Fr2PtTe2 (Immm), neutral Fr interstitial, 35-atom cell by HSE06 hybrid DFT -> theoretical maximum bandgap in the neighbourhood of the Fermi energy 1.691 eV, theoretical HOMO-LUMO gap 0.000 eV
Ba₃W₂O₉ (R-3m, #166) by r2SCANh -> theoretical maximum bandgap in the neighbourhood of the Fermi energy 3.944 eV, theoretical HOMO-LUMO gap 3.944 eV
InGaS₃ (P6₁, #169), Pb at the In position, 1 in 6 by r2SCAN+rVV10 -> theoretical maximum bandgap in the neighbourhood of the Fermi energy 1.698 eV, theoretical HOMO-LUMO gap 0.000 eV [measured: undoped InGaS3 (P61): band gap = 2.73 eV (imaging spectroscopic ellipsometry)]
Cs2SiH6 (Fm-3m), neutral Cs vacancy, 36-atom cell by DFT (PBEsol) (remark: doubtful: the moment doesn't fit the electron count, so bands are partly filled on this k-mesh) -> theoretical maximum bandgap in the neighbourhood of the Fermi energy 2.337 eV, theoretical HOMO-LUMO gap 0.000 eV
BaIrSbO6 (P312), neutral Sb interstitial, 27-atom cell by BLYP -> theoretical maximum bandgap in the neighbourhood of the Fermi energy 1.141 eV, theoretical HOMO-LUMO gap 0.071 eV
rocksalt SrO by evGW0@r2SCAN -> theoretical maximum bandgap in the neighbourhood of the Fermi energy 4.997 eV, theoretical HOMO-LUMO gap 4.997 eV [measured: band gap = 5.7 eV]
GeBi₄Se₇ (P-3m1, #164), Zn at the Bi position (site 2 of 2), 1 in 12 by N12 -> theoretical maximum bandgap in the neighbourhood of the Fermi energy 0.477 eV, theoretical HOMO-LUMO gap 0.000 eV
Ga₂TaSbO₈ (Cmmm, #65), neutral Ga vacancy defect, 24-atom cell by MGGAC -> theoretical maximum bandgap in the neighbourhood of the Fermi energy 1.266 eV, theoretical HOMO-LUMO gap 0.828 eV
Ga16Al8As4BiSb19 (P3m1) by CAM-B3LYP+SOC -> theoretical maximum bandgap in the neighbourhood of the Fermi energy 1.977 eV, theoretical HOMO-LUMO gap 1.977 eV
MgZn3SSe3 (Cm), Au substituting for Mg, 1 in 4 by r2SCAN+rVV10 -> theoretical maximum bandgap in the neighbourhood of the Fermi energy 1.699 eV, theoretical HOMO-LUMO gap 0.000 eV
MgHgTe₂ (I-42d, #122), Cl at the Te position, 1 in 20 by HSE06 hybrid DFT -> theoretical maximum bandgap in the neighbourhood of the Fermi energy 1.540 eV, theoretical HOMO-LUMO gap 0.000 eV
Cd₄ZnSeTe₄ (Cm, #8), Al at the Cd position (site 3 of 4), 25% Al by r2SCAN meta-GGA -> theoretical maximum bandgap in the neighbourhood of the Fermi energy 1.131 eV, theoretical HOMO-LUMO gap 0.000 eV